| Compound | Symmetry | System | Functional | Remark | Highest-frequency Γ mode without LO–TO splitting [1/cm] | observed |
|---|---|---|---|---|---|---|
| SrCa4CdSe6 | C2/m | -2.4% biaxial strain in the (010) plane | r2SCAN | without LO-TO splitting | 242 | - |
| Cs4TeSe | P4/mmm | - | vdW-DF3-opt2 | without LO-TO splitting | 96 | - |
| HfAl2Mn3 | P4/mmm | +5.4% shear strain between [100] and [001] | MACE-MPA-0 (machine-learned potential) | without LO-TO splitting | 272 | - |
| Al2SiTe | I-42d | - | r2SCAN | without LO-TO splitting | 470 | - |
| Ni2Fe3 | Immm, orthorhombic | - | MACE-MPA-0 (machine-learned potential) | without LO-TO splitting | 228 | - |
| MgGeO3 | P21/m, monoclinic | - | SevenNet-0+D3(BJ) (machine-learned potential) | without LO-TO splitting | 845 | MgGeO3 (R-3): highest zone-centre phonon 719 cm⁻¹ (powder, 293 K, Raman spectroscopy) |
| ordered Hg0.5Zn0.5Se0.5Te0.5 | R3m, rhombohedral | - | r2SCAN | without LO-TO splitting | 174 | - |
| MoS3 | Imma, orthorhombic | +2% biaxial strain parallel to (001), zero out-of-plane strain | r2SCAN | without LO-TO splitting | 441 | - |
| Ta2CrMn2Fe | C2/m | - | r2SCAN | doubtful; without LO-TO splitting | 396 | - |
| InAgSn8 | C222, orthorhombic | in the AgAuSn8 lattice | MACE-MPA-0 (machine-learned potential) | without LO-TO splitting | 145 | - |
| HfSnO4 | I-4m2 | -0.8% biaxial strain in the (110) plane | r2SCAN | without LO-TO splitting | 734 | - |
| CaPtN | P42/mmc | - | HSE06 | without LO-TO splitting | 895 | - |
| BaCu2 | P6/mmm, hexagonal | - | r2SCAN | without LO-TO splitting | 150 | - |
| Rb2HfCl2I4 | C2/m, monoclinic | uniaxially strained by -0.5% along [100] | PBEsol | without LO-TO splitting | 291 | - |
| ordered Si0.125Ge0.875 | P-4m2, tetragonal | uniaxially strained by -1% along [110] | LDA | without LO-TO splitting | 396 | - |
| Mg2Cd2ZnTe5 | Imm2 | - | PET-MAD-S 1.6 (machine-learned potential) | without LO-TO splitting | 294 | - |
| Sr2LaTaO6 | R-3 | - | B3LYP | without LO-TO splitting | 766 | - |
| Ca2PtAu3 | R-3m, rhombohedral | - | PET-OMat-S (machine-learned potential) | without LO-TO splitting | 192 | - |
| TiNbVW | F-43m, cubic | +1.5% biaxial strain parallel to (001), zero out-of-plane strain | PET-OMAD-S (machine-learned potential) | without LO-TO splitting | 250 | - |
| Sc2Co3Ga | R-3m | +1% uniaxial strain along [1-100] | PBEsol | without LO-TO splitting | 351 | - |
| TiPt2Se6 | P-3m1, trigonal | under 8 GPa | r²SCAN+D3(BJ) | without LO-TO splitting | 322 | - |
| K3ZnF6 | P-1 | -3% biaxial strain in the (001) plane | PET-MAD-S 1.6 (machine-learned potential) | without LO-TO splitting | 492 | - |
| AgTlS | P-6m2, hexagonal | - | MACE-MPA-0 (machine-learned potential) | without LO-TO splitting | 177 | - |
| ordered InP0.75Sb0.25 | Amm2, orthorhombic | - | GFN1-xTB (tight binding) | without LO-TO splitting | 328 | - |
| ordered Sc0.25Ga0.25Al0.5N | Cmmm, orthorhombic | under 4 GPa | r2SCAN | without LO-TO splitting | 778 | - |
| AlGa2Ge | P4/mmm | - | WC | without LO-TO splitting | 208 | - |
| RbZnAuS2 | Cmme | - | MACE-MPA-0 (machine-learned potential) | without LO-TO splitting | 325 | - |
| ordered Zn0.5Cd0.5Cl2 | P2221, orthorhombic | - | PBEsol | without LO-TO splitting | 298 | - |
| V6PtGa | Pm-3, cubic | - | HSE06 | without LO-TO splitting | 332 | - |
| CoMn | Pm-3m, cubic | - | PET-OMat-S (machine-learned potential) | without LO-TO splitting | 264 | - |
| KTlS | P21/m, monoclinic | - | revPBE0 | without LO-TO splitting | 200 | - |
| AuCd-type MoPt | - | uniaxially strained by +0.5% along [001] | PBEsol | without LO-TO splitting | 224 | - |